First-principles data

When substitutional Se on the O site (Se(O)) in La2OS2 (Ibam) (sublattice concentration 1/6) is calculated with TASK, the calculated widest gap near the Fermi level is 2.041 eV and the calculated gap between filled and empty levels is 2.041 eV.
We ran LDA on a neutral Li interstitial (Li(i)) in Na2TiF6 (P-31m) (supercell of 27 atoms) and found that its calculated widest gap near the Fermi level is 5.038 eV and its calculated gap between filled and empty levels is 0.000 eV.
We ran HSE06 on substitutional Co on the Ru site (Co(Ru)) in RuAgF6 (P-31c) (sublattice concentration 1/6) and found that its calculated widest gap near the Fermi level is 1.131 eV, its calculated gap between filled and empty levels is 0.210 eV, its net spin moment of the cell is 17 μB and its largest spin moment on one atom is 1.911 μB.
We ran HSE06 on substitutional S on the O site (S(O)) (site 1 of 2) in trirutile ZnTa2O6 (dopant: S, 2.08%) and found that its calculated widest gap near the Fermi level is 3.539 eV and its calculated gap between filled and empty levels is 3.539 eV. In experiments on undoped ZnTa2O6 (Pbcn), the band gap is 4.36 eV.
We ran HSE06 on CsLaMnCl6 (P312) and found that its calculated widest gap near the Fermi level is 5.274 eV, its calculated gap between filled and empty levels is 5.274 eV and its largest spin moment on one atom is 4.628 μB.
When Sc3GaAlN5 (R3m) is calculated with HSE06, the calculated widest gap near the Fermi level is 1.784 eV and the calculated gap between filled and empty levels is 1.784 eV.
We ran N12 on Zn7S4Se3 (R3) and found that its calculated widest gap near the Fermi level is 2.055 eV and its calculated gap between filled and empty levels is 2.055 eV.
When CaAgRhH6 (F-43m) is calculated with evGW0@r²SCAN, the calculated widest gap near the Fermi level is 3.976 eV and the calculated gap between filled and empty levels is 3.976 eV.
We ran HSE06 on substitutional Sb on the Se site (Sb(Se)) in wurtzite MgSe (sublattice concentration 1/24) and found that its calculated widest gap near the Fermi level is 1.524 eV, its calculated gap between filled and empty levels is 1.178 eV, its net spin moment of the cell is 1 μB and its largest spin moment on one atom is 0.444 μB. As measured, undoped MgSe (zinc blende, F-43m) has a band gap of 4.05 eV (300 K).
We ran r2SCAN on substitutional Nb on the Sn site (Nb(Sn)) in La2Sn2O7 pyrochlore (sublattice concentration 1/8) and found that its calculated widest gap near the Fermi level is 3.129 eV and its calculated gap between filled and empty levels is 0.209 eV. In experiments on undoped La2Sn2O7 (cubic, Fd-3m), the optical gap is 3.93 eV (hydrothermal powder, 13 nm crystallites, from absorption edge, UV-vis diffuse reflectance).
When WMoSe3Te (Pmm2) is calculated with r²SCAN+D3(BJ), the calculated widest gap near the Fermi level is 0.778 eV and the calculated gap between filled and empty levels is 0.778 eV.
We ran HSE06 on a neutral vacancy on the Sn sublattice (V(Sn)) in a sheet of SnPtS2Se2 (supercell of 36 atoms) and found that its calculated widest gap near the Fermi level is 0.987 eV and its calculated gap between filled and empty levels is 0.987 eV.
We ran HSE06 on Mg3In2Ge3N8 (P-4) and found that its calculated widest gap near the Fermi level is 2.665 eV and its calculated gap between filled and empty levels is 2.665 eV.
We ran HSE06 on In4P3As (P3m1) and found that its calculated widest gap near the Fermi level is 1.015 eV and its calculated gap between filled and empty levels is 1.015 eV.
We ran HSE06 on substitutional Cl on the S site (Cl(S)) in β-HgS (dopant: Cl, 12.5%) and found that its calculated widest gap near the Fermi level is 0.276 eV and its calculated gap between filled and empty levels is 0.000 eV. When HgS (F-43m) is measured, the optical gap is 0.54 eV (film, absorption edge from transmission and reflection).
When substitutional Pt on the Au site (Pt(Au)) in Au2ZnAt4 (P-42m) (sublattice concentration 1/8) is calculated with HSE06, the calculated widest gap near the Fermi level is 0.405 eV and the calculated gap between filled and empty levels is 0.000 eV.